Calculated properties

We ran PBEsol on wurtzite indium monoarsenide (space group P6$_3$mc, hexagonal) and found that its V/N is 28.2 A^3/atom. Measurements on InAs (F-43m) find a volume of 27.79 Å³/atom (diffraction).
We ran PBEsol on the tungsten carbide WC$_2$ (space group P6$_2$22, hexagonal) and found that its formation energy from the elements is 1.16 eV per atom.
When As$_2$SiO$_5$ (space group Cmc2$_1$, orthorhombic) is calculated with SevenNet-l3i5 (machine-learned potential) (remark: without LO-TO splitting), the ω$_{max}$(Γ) is 965 cm-1.
We ran PW91 on Zn2SnSiO6 (space group R3) (+2.4% biaxial strain in the (0001) plane, other dimensions held) and found that its theoretical energy band gap is 2.09 eV.
We ran PBE0@PBE on GeSiS4 (space group I-4) (-1.5% uniaxial strain along [001]) and found that its theoretical energy band gap is 4.17 eV.
We ran PBE+D3(BJ) on BiSbTe3 (space group R3m) (+1.5% uniaxial strain along [11-20]) and found that its a-axis length is 4.334 Å, its c-axis lattice parameter is 29.86 Å, its theoretical density is 7.249 g cm⁻³, its mean nearest-neighbour distance is 3.062 Å, its minimum distance from Sb to its nearest neighbors is 3.011 Å and its distance from antimony to the furthest atom in its first coordination sphere is 3.168 Å.
We ran PET-OMat-S (machine-learned potential) on Al8BC5 (space group R-3m) (+0.8% uniaxial strain along [0001]) and found that its V/N is 12.1 A^3/atom.
When a two-dimensional (2D) nanosheet of Sb$_2$STe$_2$ is calculated with PBE, the a-axis length is 4.185 Å, the mean nearest-neighbour distance is 2.922 Å and the height difference Δz between the highest and lowest atoms is 7.154 Å.
We ran PET-OMAD-S (machine-learned potential) on Nb$_4$Ta$_2$AsP$_5$ (space group Imm2, orthorhombic) (remark: without LO-TO splitting) and found that its ω$_{max}$(Γ) is 385 cm-1.
We ran LAK on NiVGeSi (space group Pmn2$_1$, orthorhombic) and found that its electronic density of states near the Fermi level (within about 0.2 eV) is 0.302 states/eV per atom, its spin polarization ratio near the Fermi energy is -34.35 % and its largest single-site spin moment (m$_{max}$) is 0.994 Bohr magnetons.
When Sn$_3$S$_2$Se$_4$ (space group P3m1, trigonal) (uniaxially strained by -0.75% along [1$\bar{1}$00]) is calculated with r2SCAN+D3(BJ), the hole eff. mass (directional harmonic avg.) is 0.600 m0, the elastic strain energy is 0.494 meV per atom and the axial stress under uniaxial loading (tensile positive) is -0.810 GPa.
When cupric telluride (space group F$\bar{4}$3m, cubic) is calculated with SevenNet-l3i5 (machine-learned potential), the formation energy from the elements is -0.03 eV per atom. Experimentally, CuTe (Pmmn) has a formation enthalpy of -23.5 kJ/mol, or -0.122 eV per atom (give or take 0.016, at 298 K, from the electromotive force of cells).
When 1T-titanium(IV) selenide is calculated with MS2, the electronic density of states near the Fermi level (within about 0.2 eV) is 0.244 states/eV per atom and the mean Fermi velocity ⟨v$_F$⟩ is 4.013 10⁵ m/s.
We ran CHGNet 0.3.0 (machine-learned potential) on the calcium cobalt nickel phosphide CaCoNiP$_2$ (space group I$\bar{4}$m2, tetragonal) (uniaxially strained by +2.4% along [001]) and found that its elastic strain energy is 1.304 meV per atom and its axial stress under uniaxial loading (tensile positive) is 1.278 GPa.
We ran CHGNet 0.3.0 (machine-learned potential) on the magnesium zinc oxide MgZn$_2$O$_3$ (space group P3m1, trigonal) (biaxial ε$_∥$ = -1%, (0001) plane) (remark: without LO-TO splitting) and found that its ω$_{max}$(Γ) is 572 cm-1.
When carborundum (space group Imm2, orthorhombic) (biaxial ε$_∥$ = -3%, (001) plane) is calculated with GFN1-xTB (tight binding), the elastic strain energy is 21.09 meV per atom and the direction-averaged in-plane stress σ$_{ip}$ (positive for tension) is -9.951 GPa.